Crystal, Symmetry, Case, Theory, Remark, Result, experiment
RuSeTe(1 0 0) surface, P2₁/c, 12.3 Å film, LAK, -, conduction band minimum below the vacuum level 3.9 eV, -
rhombohedral BiFeO3, R3c, "Sb substituting for Fe, 1 in 8", r²SCAN+rVV10, -, total spin magnetic moment of the cell 3 Bohr magnetons; highest spin moment of any atom 3.882 Bohr magnetons, -
LaHf₂Pd₉, P4/mmm, "gold atom occupying a palladium lattice site (Au_Pd) (site 1 of 4), 1 in 18", r²SCAN+SOC, -, density of electronic states g(E) within roughly 0.4 eV on either side of the Fermi level 0.110 states/eV per atom, -
Ta₂NbWC₃, R3m, -, PET-MAD-S 1.6 (machine-learned potential), without LO-TO splitting, top zone-centre optical mode 691 cm^-1, -
MgHg2ZnS4, R3m, "(11-20) surface, 6.0 Å film", r2SCAN, -, γ_surf 0.4 J m⁻², -
NiZrGeAs(1 0 0) surface, P4/nmm, 7.4 Å film, PBEsol, -, WF 4.5 eV, -
Eu₂O₂S(101̄1) surface, P3̄m1, 11.9 Å film, LDA, -, density of electronic states g(E) within roughly 0.2 eV on either side of the Fermi level 1.760 states/eV per atom; spin polarization around the Fermi energy 99.98 %; highest spin moment of any atom 6.213 Bohr magnetons, -
Pd₂Se₃, -, "neutral palladium antisite on the selenium site (Pd_Se) (3-fold site) in a sheet, 20-atom cell", HSE06, -, calculated width of the largest electronic gap close to E_F 0.922 eV; calculated HOMO-LUMO energy gap ΔE_HL 0.922 eV, -
platinum(IV) selenide (PtSe₂), C2/m, -, rev-vdW-DF2, -, cell volume per atom 22 Å³/atom, PtSe2 (P-3m1): volume = 20.18 Å³/atom (diffraction)
MgSc₂In, Cmcm, "zinc atom occupying an indium lattice site (Zn_In), 1 in 12", r2SCAN, -, a-axis lattice constant 6.762 angstrom; cell length b 10.37 angstrom; c 5.080 angstrom; mean dopant–neighbour distance over the 12 closest atoms 3.124 angstrom; volume change per atom -0.670 %, -
Y5Co2Pt, Fmmm, -, r2SCAN, -, density of electronic states g(E) within roughly 0.4 eV on either side of the Fermi level 0.861 states/eV per atom, -
ordered Ga₀.₅Al₀.₅Se₀.₅S₀.₅, P3̄m1, -, MACE-MPA-0+D3(BJ) (machine-learned potential), -, cell volume per atom 23 Å³/atom, -
magnesium telluride (MgTe), R3̄m, "two-dimensional structure, 1 layer", rVV10, -, conduction band minimum below the vacuum level 3.3 eV, -
lead tetroxide (Pb₃O₄), Pbam, "platinum atom occupying a lead lattice site (Pt_Pb) (site 2 of 2), 1 in 12", B3PW91, -, calculated width of the largest electronic gap close to E_F 1.983 eV; calculated HOMO-LUMO energy gap ΔE_HL 1.983 eV, "undoped Pb3O4 (red lead, P42/mbc): band gap = 2.14 eV"
Ti2Ta2C3, P-1, "Sc substituting for Ta, 1 in 8", r²SCAN-L, -, density of electronic states g(E) within roughly 0.4 eV on either side of the Fermi level 0.334 states/eV per atom, -
Ge₇S₃Se₂Te₂, P1, -, HSE06, -, calculated width of the largest electronic gap close to E_F 0.780 eV; calculated HOMO-LUMO energy gap ΔE_HL 0.780 eV, -
BaMg2AgGa, I4mm, "(100) surface, 7.0 Å film", optB88-vdW, doubtful, density of electronic states g(E) within roughly 0.2 eV on either side of the Fermi level 0.838 states/eV per atom, -
HfGe3Si2N8, R3m, "neutral N vacancy (next to 2 Ge and 2 Si), 28-atom cell", PBEsol, -, calculated width of the largest electronic gap close to E_F 0.321 eV; calculated HOMO-LUMO energy gap ΔE_HL 0.000 eV, -
ZnSnF6, R-3, "(10-10) surface, 6.0 Å film", PBEsol, -, conduction band minimum below the vacuum level 6.1 eV, -
CaPtGa₂, Cmcm, -, r²SCAN+SOC, -, cell volume per atom 19 Å³/atom, -
MgNiPd₃Ag₄, Imm2, -, BEEF-vdW, -, formation energy -0.1 eV per atom, -
RuPtP(1 1 0) surface, F4̄3m, 15.7 Å film, LDA, -, WF 5.2 eV, -
FeCo3, R-3m, "(11-20) surface, 6.2 Å film", HISS, -, calculated band gap E_g 0.0 eV, -
BaAu₂InBi, I4̄m2, -, PET-OMat-S (machine-learned potential), -, formation energy -0.5 eV per atom, -
SrPdSb(112̄0) surface, P6₃/mmc, 6.7 Å film, HISS, -, density of electronic states g(E) within roughly 0.4 eV on either side of the Fermi level 0.578 states/eV per atom, -
Nb2V3Mo2, R-3m, "(10-11) surface, 3.7 Å film", SevenNet-0 (machine-learned potential), -, γ_surf 2.8 J m⁻², -
InBr3, C2/m, "sheet, 2 layers", PBEsol+D3, -, energy of cleavage 0.2 J m⁻², -
yttrium orthoscandate (YScO₃), R3̄, "(101̄1) surface, 18.2 Å film", AM05, doubtful: it includes the strain energy of another functional's geometry, γ_surf 1.7 J m⁻², -
AgSnBi(1 0 0) surface, I4mm, 8.4 Å film, LDA, -, WF 4.5 eV, -
Au₄Cu₄In(1 0 0) surface, I4/m, 4.0 Å film, HSE06, doubtful, density of electronic states g(E) within roughly 0.2 eV on either side of the Fermi level 0.256 states/eV per atom, -
tetragonal scheelite bismuth orthovanadate, -, "iridium atom occupying a vanadium lattice site (Ir_V), 1 in 4", r2SCAN, doubtful, c 11.53 angstrom; volume change per atom 2.757 %, -
PdPtNi₆B₄, Amm2, -, WC, -, density of electronic states g(E) within roughly 0.4 eV on either side of the Fermi level 0.614 states/eV per atom, -